Simulation summary

- CrMoO5 in P4/n: PBE+U largest spin moment on one atom 2.480 μB
- TaVO4 (tantalum vanadium oxide) in Cmmm: rSCAN (remark: not the ground state) largest spin moment on one atom 1.752 μB
- ScLaBiFeO6 in R3: PBE (remark: not the ground state) largest spin moment on one atom 3.931 μB
- neodymium oxybromide in P4/nmm: PBEsol (remark: not the ground state) largest spin moment on one atom 2.863 μB
- ScBi2FeO6 (scandium bismuth iron oxide) in R3, ε_biax = +2% in the (0001) plane, all other strains zero: r2SCAN (remark: not the ground state) largest spin moment on one atom 3.864 μB
- AgV2Sb3 (silver vanadium antimonide) in P-4m2, with the lattice vectors of AgHf2Sb3: PBE largest spin moment on one atom 1.287 μB
- iron phosphorus trisulfide in C2/m, ε_biax = +2.25% in the (001) plane, all other strains zero: LDA largest spin moment on one atom 3.524 μB; vs experiment: unstrained FePS3 (monoclinic layered, C2/m): ordered moment 4.52 μB (single crystal, for Fe, 2 K, single-crystal neutron diffraction)
- TaV3O8 in Cmmm, -0.8% biaxial strain in the (100) plane: PBEsol largest spin moment on one atom 1.360 μB, energy relative to the unstrained cell 2.724 meV/atom, mean in-plane stress, positive in tension -5.093 GPa
- CuZnVO4 (copper zinc vanadium oxide) in P4122: r2SCAN largest spin moment on one atom 0.860 μB
- Ti3ReS8 (titanium rhenium sulfide) in P-6m2: WC largest spin moment on one atom 0.001 μB
- σ-nickel(II) pyrophosphate, (001) plane strained biaxially by -2%: HSEsol (remark: not the ground state) largest spin moment on one atom 1.749 μB
- manganese gallium selenide in I-42m, (001) plane strained biaxially by -1.6%: PBE largest spin moment on one atom 4.069 μB, energy relative to the unstrained cell 3.257 meV/atom, mean in-plane stress, positive in tension -1.189 GPa; vs experiment: unstrained MnGa2Se4 (I-4): ordered moment 4.8 μB (for Mn, neutron powder diffraction at 4.2 and 3 K)
- Mn2SbO4 in P-1: PBE+U largest spin moment on one atom 4.600 μB
- Gd8CoHg3 in P63mc: PBE+U largest spin moment on one atom 7.060 μB
- Mn5NiO8 (manganese nickel oxide) in P1: PBE+U largest spin moment on one atom 4.550 μB
- BaMnSb2 (barium manganese antimonide) in I4/mmm: PBE largest spin moment on one atom 3.783 μB; vs experiment: ordered moment 3.95 μB (for Mn, at 4 K, by neutron diffraction, on a single crystal)
- CsVMo2O8 (cesium vanadium molybdenum oxide) in P-3m1: PBE0 largest spin moment on one atom 1.732 μB
- LaMn4C4 in P42/n: PBE largest spin moment on one atom 0.230 μB
- gamma-nickel, collinear AFM, moments changing sign from one (111) plane to the next: PBEsol largest spin moment on one atom 0.205 μB, energy relative to the ferromagnetic start 51.01 meV per Ni atom; vs experiment: Ni (Fm-3m): ordered moment 0.6 μB (for Ni, reduced to saturation at 0 K)
- EuSr3Ta2O9 in P-3m1: PBE+U largest spin moment on one atom 6.690 μB
- Li3Cr2NiO6 (lithium chromium nickel oxide) in C2/m: PBE+U largest spin moment on one atom 2.810 μB
- KTiOSe in Pmm2, (100) plane strained biaxially by +1.5%: SCAN largest spin moment on one atom 0.891 μB
- Sr3HfMn2O9 (strontium hafnium manganese oxide) in P4mm, (001) plane strained biaxially by -2.25%: HSE06 largest spin moment on one atom 2.833 μB
- MnSe in P63/mmc: r2SCAN largest spin moment on one atom 4.199 μB